CdCa₃O₄ (space group Cmmm, #65)
functional: PBE+D3(BJ)
theoretical widest gap in the density of states around E_F: 2.659 eV
theoretical gap between the highest occupied and lowest unoccupied levels: 2.659 eV

2H-gallium monosulfide, neutral Ga antisite on the S site (GaS), biaxially strained by +0.8% in the (0001) plane, cell of 32 atoms
functional: PBE+D3(BJ)
remark: doubtful: the moment doesn't fit the electron count, so bands are partly filled on this k-mesh
theoretical widest gap in the density of states around E_F: 0.295 eV
theoretical gap between the highest occupied and lowest unoccupied levels: 0.000 eV
observed: undoped GaS (beta polytype, hexagonal, P63/mmc): band gap 2.53 eV (300 K, photomodulated reflectance)

Ge₃Si₄ (space group R3m, #160)
functional: PBE0
theoretical widest gap in the density of states around E_F: 1.520 eV
theoretical gap between the highest occupied and lowest unoccupied levels: 1.520 eV

AlSc₃N₄ (space group I4/mmm, #139), Al-site Pb (PbAl), 1-in-4 replacement
functional: r²SCAN
theoretical widest gap in the density of states around E_F: 0.534 eV
theoretical gap between the highest occupied and lowest unoccupied levels: 0.000 eV

AlGa₂N₃ (space group Immm, #71)
functional: HSEsol
theoretical widest gap in the density of states around E_F: 2.579 eV
theoretical gap between the highest occupied and lowest unoccupied levels: 2.579 eV
observed: AlGa2N3 (alloy, P63mc): band gap 4.09 eV (film, photoluminescence peak)

MoWSe₄ (space group P3̄m1, #164)
functional: PBE+D3(BJ)
theoretical widest gap in the density of states around E_F: 0.747 eV
theoretical gap between the highest occupied and lowest unoccupied levels: 0.747 eV
observed: Mo0.5W0.5Se2 (monolayer, P63/mmc): optical gap 1.63 eV (monolayer, 12 K, photoluminescence)

ZnMgSiO₄ (space group Imma, #74), Si-site In (InSi), 1-in-8 replacement
functional: optB86b-vdW
theoretical widest gap in the density of states around E_F: 2.816 eV
theoretical gap between the highest occupied and lowest unoccupied levels: 0.000 eV

Na₃SbSe₃ (space group P2₁3, #198)
functional: GGA-PBE
theoretical widest gap in the density of states around E_F: 2.000 eV
theoretical gap between the highest occupied and lowest unoccupied levels: 2.000 eV